Calculated properties

Mg$_{2}$InSbO$_{6}$ [R3] (temperature: 300) was studied in Boltzmann equation in the hybrid HSE06, where its average κ$_{L}$ at 300 K (HSE06, BTE) equals 8.72 W/(m·K), its LTC in the most thermally resistive direction at 300 K from the phonon Boltzmann equation at the HSE06 level equals 8.42 W/(m·K), its ratio of maximum to minimum directional lattice thermal conductivity at 300 K from the Boltzmann transport equation with HSE06 equals 1.05, its mode-averaged phonon linewidth normalized by frequency at 300 K with the HSE06 hybrid functional equals 1.5 % and its HSE06 coherence fraction κ$_{C}$/(κ$_{P}$ + κ$_{C}$) at 300 K equals 3.55 %.
Experimentally, AgGaTe2 (I-42d) has a thermal conductivity of 1 W/(m K) (chalcopyrite, 300 K). Within Boltzmann equation in the hybrid HSE06, chalcopyrite silver gallium ditelluride (temperature: 300) is found to have an average κ$_{L}$ at 300 K (HSE06, BTE) of 2.07 W/(m·K), a LTC in the most thermally resistive direction at 300 K from the phonon Boltzmann equation at the HSE06 level of 2.06 W/(m·K), a ratio of maximum to minimum directional lattice thermal conductivity at 300 K from the Boltzmann transport equation with HSE06 of 1.01, a mean frequency-normalised phonon linewidth at 300 K from HSE06 Boltzmann transport of 2.59 % and an off-diagonal share of the lattice thermal conductivity at 300 K in an HSE06 BTE calculation of 3.97 %.
Te2O5 [P21] (temperature: 300) was studied in Boltzmann equation in the hybrid HSE06, where its average κ$_{L}$ at 300 K (HSE06, BTE) equals 6.08 W/(m·K), its LTC in the most thermally resistive direction at 300 K from the phonon Boltzmann equation at the HSE06 level equals 2.71 W/(m·K), its ratio of maximum to minimum directional lattice thermal conductivity at 300 K from the Boltzmann transport equation with HSE06 equals 3.19, its mean frequency-normalised phonon linewidth at 300 K from HSE06 Boltzmann transport equals 1.50 % and its off-diagonal share of the lattice thermal conductivity at 300 K in an HSE06 BTE calculation equals 3.38 %.
Ca$_{4}$MnO$_{5}$ [C2/m] (temperature: 300) was studied in Boltzmann equation in the hybrid HSE06 (remark: without scattering by spins), where its average κ$_{L}$ at 300 K (HSE06, BTE) equals 4.58 W/(m·K), its phonon thermal conductivity κ$_{ph}$ at 300 K in the direction of poorest heat conduction, calculated with HSE06 equals 3.61 W/(m·K) and its lattice thermal conductivity anisotropy κ$_{max}$/κ$_{min}$ at 300 K (HSE06) equals 1.51.
Within Boltzmann equation in the hybrid HSE06, MnVO$_{4}$ [Imma] (temperature: 300) (remark: without scattering by spins) is found to have an average κ$_{L}$ at 300 K (HSE06, BTE) of 8.15 W/(m·K), a LTC in the most thermally resistive direction at 300 K from the phonon Boltzmann equation at the HSE06 level of 2.63 W/(m·K) and a ratio of maximum to minimum directional lattice thermal conductivity at 300 K from the Boltzmann transport equation with HSE06 of 5.13.
Measurements on ZnAs (Pbca) find a thermal conductivity of 2 W/(m K) (295 K, total conductivity measured at 2-400 K). ZnAs [Pbca] (temperature: 300) was studied in Boltzmann equation in the hybrid HSE06, where its average κ$_{L}$ at 300 K (HSE06, BTE) equals 3.20 W/(m·K), its LTC in the most thermally resistive direction at 300 K from the phonon Boltzmann equation at the HSE06 level equals 2.86 W/(m·K), its ratio of maximum to minimum directional lattice thermal conductivity at 300 K from the Boltzmann transport equation with HSE06 equals 1.21, its mean frequency-normalised phonon linewidth at 300 K from HSE06 Boltzmann transport equals 3.60 % and its off-diagonal share of the lattice thermal conductivity at 300 K in an HSE06 BTE calculation equals 6.43 %.
In experiments on CaMoO4 (I41/a), the thermal conductivity is 0.04 W/(cm K) (scheelite, single crystal). powellite (calcium molybdenum oxide) (temperature: 300) was studied in Boltzmann equation in the hybrid HSE06, where its average κ$_{L}$ at 300 K (HSE06, BTE) equals 2.90 W/(m·K), its LTC in the most thermally resistive direction at 300 K from the phonon Boltzmann equation at the HSE06 level equals 2.68 W/(m·K), its ratio of maximum to minimum directional lattice thermal conductivity at 300 K from the Boltzmann transport equation with HSE06 equals 1.12, its mean frequency-normalised phonon linewidth at 300 K from HSE06 Boltzmann transport equals 2.78 % and its off-diagonal share of the lattice thermal conductivity at 300 K in an HSE06 BTE calculation equals 12.89 %.
Within Boltzmann equation in the hybrid HSE06, YIn$_{3}$N$_{4}$ [Cm] (temperature: 300) is found to have an average κ$_{L}$ at 300 K (HSE06, BTE) of 48.79 W/(m·K), a LTC in the most thermally resistive direction at 300 K from the phonon Boltzmann equation at the HSE06 level of 41.50 W/(m·K), a ratio of maximum to minimum directional lattice thermal conductivity at 300 K from the Boltzmann transport equation with HSE06 of 1.39, a mean frequency-normalised phonon linewidth at 300 K from HSE06 Boltzmann transport of 0.30 % and an off-diagonal share of the lattice thermal conductivity at 300 K in an HSE06 BTE calculation of 0.00 %.
Within Boltzmann equation in the hybrid HSE06, Ti$_{2}$SnO$_{6}$ [Pbcn] (temperature: 300, grain: 20) is found to have an average κ$_{L}$ at 300 K (HSE06, BTE) of 6.51 W/(m·K), a LTC in the most thermally resistive direction at 300 K from the phonon Boltzmann equation at the HSE06 level of 5.73 W/(m·K), a ratio of maximum to minimum directional lattice thermal conductivity at 300 K from the Boltzmann transport equation with HSE06 of 1.32, a mean frequency-normalised phonon linewidth at 300 K from HSE06 Boltzmann transport of 2.37 %, an off-diagonal share of the lattice thermal conductivity at 300 K in an HSE06 BTE calculation of 13.09 % and a directionally averaged HSE06 κ$_{L}$ at 300 K with 20 nm grains of 2.94 W/(m·K).
Within Boltzmann equation in the hybrid HSE06, Sr6ScGa(BO3)6 [R-3] (temperature: 300) is found to have an average κ$_{L}$ at 300 K (HSE06, BTE) of 2.13 W/(m·K), a LTC in the most thermally resistive direction at 300 K from the phonon Boltzmann equation at the HSE06 level of 1.92 W/(m·K), a ratio of maximum to minimum directional lattice thermal conductivity at 300 K from the Boltzmann transport equation with HSE06 of 1.32, a mean frequency-normalised phonon linewidth at 300 K from HSE06 Boltzmann transport of 2.53 % and an off-diagonal share of the lattice thermal conductivity at 300 K in an HSE06 BTE calculation of 20.41 %.
Within Boltzmann equation in the hybrid HSE06, chromium orthoniobate [C2/m] (temperature: 300) (remark: without scattering by spins) is found to have an average κ$_{L}$ at 300 K (HSE06, BTE) of 16.07 W/(m·K), a LTC in the most thermally resistive direction at 300 K from the phonon Boltzmann equation at the HSE06 level of 13.03 W/(m·K) and a ratio of maximum to minimum directional lattice thermal conductivity at 300 K from the Boltzmann transport equation with HSE06 of 1.63.
lead niobate [C2/c] (temperature: 300) was studied in Boltzmann equation in the hybrid HSE06, where its average κ$_{L}$ at 300 K (HSE06, BTE) equals 2.70 W/(m·K), its LTC in the most thermally resistive direction at 300 K from the phonon Boltzmann equation at the HSE06 level equals 2.20 W/(m·K), its ratio of maximum to minimum directional lattice thermal conductivity at 300 K from the Boltzmann transport equation with HSE06 equals 1.54, its mean frequency-normalised phonon linewidth at 300 K from HSE06 Boltzmann transport equals 2.84 % and its off-diagonal share of the lattice thermal conductivity at 300 K in an HSE06 BTE calculation equals 17.78 %.